DFT results

| Compound | Symmetry | System | experiment | Theory | Remark | Result |
|---|---|---|---|---|---|---|
| zinc-blende InP | - | biaxial ε_∥ = +2%, (001) plane | - | GGA-PBEsol | - | strain energy E_s 5.011 meV per atom; ⟨σ_∥⟩ (tension positive) 1.691 GPa |
| trigonal MoO9W2 | P-3m1, trigonal | +3% equibiaxial strain in (0001), other strain components zero | - | GGA-PBE | doubtful: the gap is so narrow that the bands may be inverted | m_e* 0.23 m0 |
| cubic AlPtW6 | Pm-3, cubic | - | - | PET-OMat-S (machine-learned potential) | - | average volume per atom 15.9 Å3/atom |
| MnCoPtNi5 | Pmmm | -1% biaxial strain in the (001) plane | - | PET-OMat-S (machine-learned potential) | - | strain energy E_s 2.602 meV per atom; ⟨σ_∥⟩ (tension positive) -3.574 GPa |
| β-Co | - | - | Young's modulus 199.7 GPa (β (fcc), 298 K), C11 225 GPa (298 K); Co (P63/mmc): shear modulus 74.82 GPa (polycrystal, 298 K) | GGA-PBE | - | DOS near E_F (about ±0.2 eV) 1.182 states/eV per atom; avg. Fermi velocity v_F 3.728 10⁵ m/s; spin polarization near E_F -73.58 %; Voigt–Reuss–Hill shear modulus 103.5 GPa; Young's modulus (Voigt–Reuss–Hill average) 267.5 GPa; elastic constant C11 296.6 GPa |
| trigonal NbS2 | P-3m1, trigonal | at 8 GPa | NbS2 (phase not stated) at ambient pressure: density 4.4 g/cm³ | PBE+D3(BJ) | - | density 5.347 g cm⁻³; mean nearest-neighbor separation 2.437 angstrom; minimum nearest-neighbour distance for Nb 2.437 angstrom |
| orthorhombic AsBInP | Pmm2, orthorhombic | - | - | PET-MAD-S 1.6 (machine-learned potential) | - | Voigt–Reuss–Hill shear modulus 45.31 GPa; Young's modulus (Voigt–Reuss–Hill average) 116.4 GPa; VRH Poisson's ratio 0.285; empirical-model Hv 6.843 GPa; polycrystalline P-wave velocity 5.444 km/s; transverse elastic wave velocity in the polycrystal 2.987 km/s |
| SnMgS2 | I4mm | - | - | PBE+D3(BJ) | - | calculated band gap E_g 1.21 eV |
| perovskite-type BLaRh3 | - | under uniaxial strain of +2.25% in the [001] direction | unstrained BLaRh3 (Pm-3m): volume 15.27 Å³/atom (diffraction) | MACE-MPA-0 (machine-learned potential) | - | average volume per atom 15.8 Å3/atom |
| tetragonal FeMnNi9Pd | P4mm, tetragonal | - | - | GGA-PBE | - | DOS near E_F (about ±0.4 eV) 1.108 states/eV per atom; spin polarization near E_F -42.79 %; maximum spin magnetic moment on a single atom 3.237 μ_B |
| Ge4S3Se | - | sheet | - | HSE | - | calculated minimum vertical band gap 1.825 eV |
| monoclinic N3NbTa2 | Cm, monoclinic | +2% equibiaxial strain in (001), other strain components zero | - | GGA-PBEsol | - | DOS near E_F (about ±0.2 eV) 0.053 states/eV per atom; strain energy E_s 21.27 meV per atom; ⟨σ_∥⟩ (tension positive) 15.52 GPa |
| Al2S3 | R-3c | +3% biaxial strain in the (0001) plane, other dimensions held | - | GGA-PBE | without LO-TO splitting | highest optical phonon frequency at Γ 370 cm^-1 |
| Ba2CuTe3 | P-6 | - | - | GGA-PBEsol | - | DOS near E_F (about ±0.2 eV) 0.937 states/eV per atom |
| orthorhombic Al2CaHfO6 | Imm2, orthorhombic | at 9 GPa | - | PET-OMat-S (machine-learned potential) | - | average volume per atom 9.7 Å3/atom |
| 8H-CSi | P6_3mc, hexagonal | biaxial ε_∥ = -0.8%, (0001) plane | - | Tersoff (force field) | - | strain energy E_s 2.369 meV per atom; ⟨σ_∥⟩ (tension positive) -4.907 GPa |
| monoclinic NbS4Te4W3 | Pm, monoclinic | biaxial ε_∥ = +1.2%, (010) plane | - | r2SCAN+D3(BJ) | - | DOS near E_F (about ±0.4 eV) 0.317 states/eV per atom; strain energy E_s 1.770 meV per atom; ⟨σ_∥⟩ (tension positive) 0.819 GPa |
| orthorhombic Ge2N2O | Cmc2_1, orthorhombic | - | volume 13.68 Å³/atom (diffraction) | PET-OMAD-S (machine-learned potential) | - | average volume per atom 13.8 Å3/atom |
| orthorhombic GeHfO4 | Cmmm, orthorhombic | - | - | PBE+U | - | frequency of the lowest Γ-point optical mode (negative values denote imaginary frequencies) 135.4 cm^-1 |
| trigonal LaO6V2Y | P-3m1, trigonal | magnetic moments reversed on every other (0001) plane | - | GGA-PBEsol | doubtful | DOS near E_F (about ±0.2 eV) 0.406 states/eV per atom |
| cubic double perovskite Ba2NbO6Y | - | - | band gap 3.8 eV (powder, diffuse reflectance) | r²SCAN | - | calculated minimum vertical band gap 3.443 eV |
| orthorhombic Al8CuIr2Pt | C222, orthorhombic | under uniaxial strain of -1.2% in the [001] direction | - | GGA-PBEsol | - | strain energy E_s 0.987 meV per atom; uniaxial stress (+ tensile, − compressive) -1.810 GPa |
| hexagonal NZr | P6_3/mmc, hexagonal | - | - | r²SCAN | - | frequency of the lowest Γ-point optical mode (negative values denote imaginary frequencies) 174.8 cm^-1 |
| K2Te | Fm-3m | - | - | r2SCAN+D3(BJ) | - | calculated minimum vertical band gap 2.733 eV |